{"formula": "TaCl3", "sg": "#12", "xc": "PBEsol", "lattice parameter a [Å]": 6.117, "unit-cell edge length b [Å]": 9.731, "c lattice constant [Å]": 6.750, "lattice angle β [degrees]": 103.93}
{"formula": "ZrSe3", "sg": "#11", "xc": "HSE06", "lattice parameter a [Å]": 5.440, "unit-cell edge length b [Å]": 3.760, "c lattice constant [Å]": 9.998, "lattice angle β [degrees]": 96.93, "measured": "a = 5.415, b = 3.753 Å (monoclinic quasi-1D ZrSe3, 300 K, powder XRD, on the paper's own axes)"}